First-principles data

DFT-r2SCAN run on orthorhombic Cs6O2ClBr (Cmmm, no. 65), lattice parameters set to Rb6O2ClBr values finished: computed bandgap = 1.28 eV
HSE06+D3(BJ) run on tetragonal O (oxygen) (P4_12_12, no. 92), at p = 2 GPa finished: computed bandgap = 3.21 eV
MACE-MPA-0 (machine-learned potential) run on BaMg2Hg3O6 (C2/m) finished: lowest optical phonon frequency at Γ (imaginary shown as negative) = 33.80 cm⁻¹
HSEsol run on hexagonal La2Pt8NiPd (P6/mmm, no. 191), ε_biax = +1% in the (10-10) plane finished: electronic density of states near the Fermi level (within about 0.4 eV) = 0.544 states/eV per atom
PET-OMat-S (machine-learned potential) run on monoclinic Fe2Pt3Ni2 (Cm, no. 8) (remark: without LO-TO splitting) finished: ω_max(Γ) = 254 cm⁻¹
RPA@PBEsol run on monoclinic VHg (P2_1/m, no. 11) (remark: doubtful: it includes the strain energy of another functional's geometry) finished: formation energy per atom = 0.22 eV atom⁻¹
DFT-r2SCAN run on monoclinic Ag8SbP2 (C2/m, no. 12) finished: formation energy per atom = 0.12 eV atom⁻¹
DFT-PBEsol run on orthorhombic Ba7Al3O2 (Cmmm, no. 65) finished: bulk modulus = 34 GPa
SevenNet-l3i5 (machine-learned potential) run on rhombohedral NaRuBi2O6 (R3, no. 146) finished: formation energy per atom = -1.19 eV atom⁻¹
r2SCAN+SOC run on cubic Zr4BN3 (Pm-3m, no. 221), at p = 6 GPa finished: volume per atom = 12.3 A^3/atom
DFT-HSE06 run on cubic MnSi (manganese monosilicide) (Pm-3m, no. 221) (remark: doubtful: it includes the strain energy of another functional's geometry) finished: formation energy per atom = 0.60 eV atom⁻¹; vs experiment: MnSi (P213): formation enthalpy -60.7 kJ/mol (298 K)
DFT-HSE06 run on trigonal RbInBiH (P3m1, no. 156) finished: computed min. direct gap = 0.430 eV, directional harmonic mean hole mass ⟨1/m_h*⟩⁻¹ = 0.076 m_0
r2SCAN+SOC run on monoclinic PdPtB (P2/m, no. 10), ε_biax = +1.5% in the (001) plane finished: electronic density of states near the Fermi level (within about 0.2 eV) = 0.275 states/eV per atom
MS-PBEl run on monoclinic Ga2Te2ClBr (Cm, no. 8), lattice parameters set to Al2Te2ClBr values finished: directional harmonic mean hole mass ⟨1/m_h*⟩⁻¹ = 0.420 m_0
r2SCAN+rVV10 run on monoclinic C22F14 (perfluoropentacene) (C2/m, no. 12), at p = 4 GPa finished: volume per atom = 10.3 A^3/atom; vs experiment: C22F14 (C2/m) at ambient pressure: volume 12.50 Å³/atom (diffraction)
B1WC run on trigonal BaMgAg2Nb2O8 (P-3, no. 147) finished: computed bandgap = 3.76 eV